First-principles data

Q: What does DFT (PBEsol) give for the Ga<sub>3</sub>AsN<sub>2</sub>(110) surface (Cmc2<sub>1</sub>, orthorhombic) (10.3 Å thick layer)?
A: The valence band maximum below the vacuum level is 5.42 eV.

Q: What does DFT (PBEsol) give for a Ni-for-Co substitution (NiCo) (next to 12 Co) in Co<sub>3</sub>Cu (P-6m2, hexagonal) (16.7% Ni substitution)?
A: The D(E) averaged from about 0.4 eV below to about 0.4 eV above E<sub>F</sub> is 0.999 states/eV per atom, the DOS spin polarization near E<sub>F</sub> is -59.66 %, the total spin magnetic moment of the cell is 8.595 Bohr magnetons and the maximum local spin moment is 1.644 Bohr magnetons.

Task: estimate the HSE06@PBE result for the 4H-SiC(10-10) surface (hydrogen-terminated film, 8.0 Å thick).
Answer: computed bandgap 3.77 eV
Measurements on bulk SiC (4H, P63mc) find a band gap of 3.2 eV (298 K).

Task: estimate the r2SCAN meta-GGA result for a Ge-for-Ga substitution (GeGa) (site 2 of 3) in Ga<sub>3</sub>AlO<sub>6</sub> (R3, rhombohedral) (16.7% Ge substitution).
Answer: computed largest energy gap near the Fermi level 2.652 eV and computed occupied-unoccupied gap 0.000 eV
When Al0.5Ga1.5O3 (alloy, monoclinic beta, C2/m) is measured, the band gap is 5.15 eV (film, XPS energy loss onset).

Q: What does DFT (PBE) give for the GaSe(11-20) surface (P6<sub>3</sub>/mmc, hexagonal) (7.7 Å thick layer) (remark: doubtful: the cells may differ in a second way, such as a distortion that only some of them made, so their differences needn't come from the stated change)?
A: The average nearest-neighbor distance is 2.595 Å, the z<sub>max</sub> − z<sub>min</sub> of the slab's atomic positions is 7.054 Å and the smallest interatomic separation is 2.468 Å.

Task: estimate the PBE+D3(BJ) result for a two-dimensional (2D) nanosheet of Al<sub>2</sub>PCl (Pmn2<sub>1</sub>, orthorhombic) (2 layers thick).
Answer: valence band maximum below the vacuum level 6.07 eV

Q: What does HSE06 hybrid DFT give for a (111) slab of CaF<sub>2</sub> (thickness ~9 Å, Cl replacing the outermost F atoms)?
A: The computed bandgap is 6.91 eV.

Task: estimate the optB88-vdW result for NbP (I4<sub>1</sub>md, tetragonal) (remark: doubtful: it includes the strain energy of another functional's geometry).
Answer: ΔH<sub>f</sub> -0.94 eV/atom

Task: estimate the DFT (PBEsol) result for a Ge-for-As substitution (GeAs) in Cu<sub>4</sub>SbAs (P4mm, tetragonal) (1 in every 4 substituted).
Answer: unit-cell parameter a 3.860 Å, lattice parameter c 5.957 Å, average bond length at the dopant site (9 nearest neighbors) 2.629 Å and ΔV/V (per-atom volumes) -0.164 %

Task: estimate the r2SCAN meta-GGA result for Ga<sub>2</sub>AlInAs<sub>2</sub>BiSb (Pm, monoclinic) (remark: doubtful: it includes the strain energy of another functional's geometry).
Answer: ΔH<sub>f</sub> -0.27 eV/atom

Task: estimate the PBE+rVV10L result for a Zn-for-Rh substitution (ZnRh) in IrRhAl<sub>4</sub> (I4/mmm, tetragonal) (1 in every 4 substituted) (remark: doubtful: it includes the strain energy of another functional's geometry).
Answer: substitution energy E<sub>sub</sub> 2.64 eV

Task: estimate the DFT (PBEsol) result for an I-for-S substitution (IS) in antifluorite Rb<sub>2</sub>S (Fm-3m, cubic) (12.5% I substitution) (remark: doubtful).
Answer: total spin magnetic moment of the cell 0.102 Bohr magnetons and maximum local spin moment 0.001 Bohr magnetons

Q: What does DFT (PBE) give for LiCa<sub>4</sub>GaAs<sub>4</sub> (Cm, monoclinic)?
A: The nearest-neighbor distance averaged over Ca atoms is 2.903 Å.

Q: What does DFT (PBE) give for a neutral Al-on-In antisite defect (AlIn) (site 1 of 2) in InAlAs<sub>2</sub> (Ima2, orthorhombic) (periodic cell with 32 atoms)?
A: The average outward displacement of the defect's nearest neighbors is -0.134 Å and the largest displacement magnitude among host-lattice atoms is 0.137 Å.

Task: estimate the DFT (PBEsol) result for the (100) surface of Os4Cd3Si3 (C2/m) (14.0 Å film).
Answer: specific surface energy 1.42 J m-2

Task: estimate the DFT (PBE) result for the CaCo<sub>2</sub>Ge<sub>2</sub>(101) surface (I4/mmm, tetragonal) (11.1 Å thick layer).
Answer: electron work function 4.36 eV

Task: estimate the DFT (PBE) result for cubic ZrC.
Answer: atomic volume 13.1 Å³/atom
Experimentally, ZrC (Fm-3m) has a volume of 12.98 Å³/atom (298 K, diffraction).

Task: estimate the DFT (PBE) result for a neutral Mg-on-Si antisite defect (MgSi) in MgSiO<sub>3</sub> (R32, rhombohedral) (periodic cell with 40 atoms).
Answer: total spin magnetic moment of the cell 2 Bohr magnetons and maximum local spin moment 0.256 Bohr magnetons

Task: estimate the DFT (PBEsol) result for In3P2As (Cm).
Answer: ΔH<sub>f</sub> -0.19 eV/atom

Q: What does r²SCAN+rVV10 give for the orthorhombic Ag<sub>3</sub>Sn(100) surface (7.2 Å thick layer)?
A: The computed bandgap is 0.00 eV.
When bulk Ag3Sn (Pmmn) is measured, the band gap is 0 eV (a metal, no gap).

Q: What does DFT (PBE) give for S substituting for As in AgBiAsI (R3m) (25% S)?
A: The unit-cell parameter a is 4.102 Å, the lattice parameter c is 24.34 Å, the average bond length at the dopant site (6 nearest neighbors) is 3.051 Å and the ΔV/V (per-atom volumes) is 0.728 %.

Q: What does r²SCAN+D3(BJ) give for neutral Va_Te (site 3 of 3) in HfSSnTe3 (Pm) (24-atom cell)?
A: The D(E) averaged from about 0.4 eV below to about 0.4 eV above E<sub>F</sub> is 0.232 states/eV per atom.

Q: What does PBE+D3(BJ) give for Al<sub>2</sub>InGa<sub>9</sub>Se<sub>12</sub> (P31m, trigonal)?
A: The direction-averaged hole mass m<sub>h</sub> (harmonic mean) is 0.261 mₑ and the ΔE<sub>mix</sub> vs. P3m1 InGa<sub>3</sub>Se<sub>4</sub> and P3m1 AlGa<sub>3</sub>Se<sub>4</sub> is -5.275 meV atom⁻¹.

Q: What does DFT (PBEsol) give for a two-dimensional (2D) nanosheet of Ga<sub>6</sub>Se<sub>3</sub>Te<sub>2</sub>S (remark: doubtful)?
A: The valence band maximum below the vacuum level is 5.58 eV.

Q: What does PET-OMat-S (machine-learned potential) give for the (001) surface of Co2SbAsS2 (P21) (17.2 Å film)?
A: The specific surface energy is 0.77 J m-2.

Task: estimate the DFT (PBEsol) result for a Br-for-O substitution (BrO) (site 2 of 3) in PbGa<sub>2</sub>O<sub>4</sub> (Ama2, orthorhombic) (4.17% Br substitution).
Answer: unit-cell parameter a 8.712 Å, cell length b 9.637 Å, lattice parameter c 5.280 Å, average bond length at the dopant site (2 nearest neighbors) 2.510 Å and ΔV/V (per-atom volumes) 5.321 %

Q: What does revTPSS give for In<sub>3</sub>NPAs (Imm2, orthorhombic)?
A: The computed bandgap is 0.00 eV.

Q: What does DFT (PBEsol) give for Sn2PbSi2Ge5 (C2)?
A: The mass density is 5.569 g/cc, the average nearest-neighbor distance is 2.483 Å, the unit-cell parameter a is 13.14 Å, the cell length b is 5.918 Å, the lattice parameter c is 9.298 Å and the conventional-cell β is 134.6 °.

Q: What does PBE+D3(BJ) give for MgPbO<sub>2</sub> (P4mm, tetragonal)?
A: The atomic volume is 16.8 Å³/atom.

Task: estimate the DFT (PBEsol) result for a neutral N monovacancy (VN) (next to 1 Si) in Zr<sub>3</sub>Si<sub>3</sub>N<sub>8</sub> (R3, rhombohedral) (periodic cell with 28 atoms).
Answer: total spin magnetic moment of the cell 1 Bohr magnetons and maximum local spin moment 0.217 Bohr magnetons

Task: estimate the DFT (PBEsol) result for the Pt2Mo-type MoNi<sub>2</sub>(110) surface (10.5 Å thick layer).
Answer: average nearest-neighbor distance 2.512 Å, z<sub>max</sub> − z<sub>min</sub> of the slab's atomic positions 8.319 Å and smallest interatomic separation 2.506 Å

Task: estimate the PBEsol+D3 result for the wurtzite MgSe(11-20) surface (P6<sub>3</sub>mc, hexagonal) (8.4 Å thick layer).
Answer: electron affinity (EA) 3.44 eV